Simulation summary

[PBEsol+D3(BJ)] Mg2Cd2Se3Te [Cm]: calculated min. direct gap = 0.923 eV
[HSE06@PBE] hafnium tungsten oxide HfWO5 [I4mm]: calculated min. direct gap = 3.268 eV
[PBE0@PBE] Pb4Zr2Sb2O13 [Imm2]: calculated min. direct gap = 4.227 eV
[HSE03] Zn5S3SeTe [Imm2]: calculated min. direct gap = 1.986 eV
[PBE] Ga5PAs4 [R3m], biaxially strained by +2% in the (0001) plane (remark: doubtful: the gap is so narrow that the bands may be crossed or inverted): calculated min. direct gap = 0.166 eV; vs experiment: GaP0.2As0.8 (alloy, F-43m): band gap = 1.67 eV (polycrystal, 1e+17 carriers per cm³, 300 K, direct, electroreflectance)
[PBEsol] cubic barium zirconium oxide [Pm-3m], biaxially strained by +2% in the (111) plane: calculated min. direct gap = 3.066 eV; vs experiment: unstrained BaZrO3 (cubic perovskite, Pm-3m): smallest direct gap = 5.3 eV (Γ-Γ)
[PBE] Al3InN4 [Pm-3m], on the lattice of Sc3InN4: calculated min. direct gap = 1.677 eV
[PBE0@PBE] WO3 (tungstia) [Cmcm], uniaxially strained by +2.4% along [001]: calculated min. direct gap = 3.421 eV; vs experiment: unstrained WO3 (P21/c): smallest direct gap = 3.5 eV (direct optical gap, photoelectrochemical)
[GW (G₀W₀@PBE)] magnesium lanthanum scandium oxide MgLaScO4 [I4mm], P = 4 GPa: calculated min. direct gap = 4.562 eV
[PBE] FeAsCl [Pmn2_1]: calculated min. direct gap = 0.504 eV
[HSE06@PBE] ZrSi5N8 [I-4], in the unit cell of GeSi5N8: calculated min. direct gap = 5.015 eV
[HSE06@PBE] beryllium zinc selenide BeZnSe2 [R3m]: calculated min. direct gap = 3.408 eV
[GW (G₀W₀@LDA)] Ga3PAs2 [P3m1]: calculated min. direct gap = 1.230 eV
[HSE06@PBE] Ge3N4 (trigermanium tetranitride) [I-43d], biaxially strained by -1.5% in the (110) plane: calculated min. direct gap = 3.192 eV
[HSE06@PBE] Zn2SSe [P3m1], uniaxially strained by +1.5% along [11-20]: calculated min. direct gap = 2.334 eV
[HSE06@PBE] Ba2SrZr2SnO9 [P3m1]: calculated min. direct gap = 6.005 eV
[PBE0] trigonal GST225, P = 4.5 GPa (remark: doubtful: the run may have ended in a false, metastable or unconverged electronic or spin state): calculated min. direct gap = 0.638 eV; vs experiment: Ge2Sb2Te5 (hexagonal, P-3m1) at ambient pressure: optical gap = 0.5 eV
[GLLB-SC] indium gallium aluminum phosphide InGa2AlP4 [P-4m2], uniaxially strained by +1.5% along [001]: calculated min. direct gap = 2.383 eV
[HSE06@PBE] Na2SnTeO6 [R-3]: calculated min. direct gap = 2.543 eV
[HSE06] BiSbSeTe2 [R3m]: calculated min. direct gap = 0.273 eV
[LDA] rock-salt PbTe [Fm-3m]: calculated min. direct gap = 0.707 eV; vs experiment: smallest direct gap = 0.32 eV (rocksalt, 300 K)
[HSE06@PBE] yttrium aluminum oxide YAl3O6 [C2/m]: calculated min. direct gap = 6.163 eV
[HSE06] rubidium sodium sulfide RbNa5S6 [Amm2]: calculated min. direct gap = 2.930 eV
[HSE06] In2Te5 (diindium pentatelluride) [I4/m]: calculated min. direct gap = 1.419 eV
[HSE06] AgVO3 (silver vanadium trioxide) [Fd-3m], in the unit cell of AgSbO3: calculated min. direct gap = 2.099 eV
[GW (G₀W₀@PBE)] magnesium zinc oxide MgZnO2 [P4/mmm], -2.4% uniaxial deformation along [110], cell otherwise fixed: calculated min. direct gap = 4.268 eV; vs experiment: MgZnO2 (alloy, P63mc): band gap = 4.5 eV (film)
[GW (G₀W₀@LDA)] cubic perovskite strontium titanium trioxide, biaxially strained by +1.5% in the (001) plane: calculated min. direct gap = 3.661 eV; vs experiment: unstrained SrTiO3 (Pm-3m): smallest direct gap = 3.85 eV (spectroscopic ellipsometry at room temperature)
[r2SCAN0] W4S5Se3 [Pm], ordered, space group Pm, 35% unlike pairs: calculated min. direct gap = 2.493 eV
[rSCAN] YSc4GaN6 [Cm]: calculated min. direct gap = 0.904 eV
[PBEsol] yttrium aluminum nitride Y2AlN3 [Immm]: calculated min. direct gap = 1.065 eV
[HSE06] hexagonal diamond elemental silicon [P6_3/mmc]: calculated min. direct gap = 1.730 eV; vs experiment: Si (phase not stated): smallest direct gap = 3.4 eV (4.2 K, at Γ point)
[PBE] marcasite-type RuAs2 [Pnnm]: calculated min. direct gap = 0.820 eV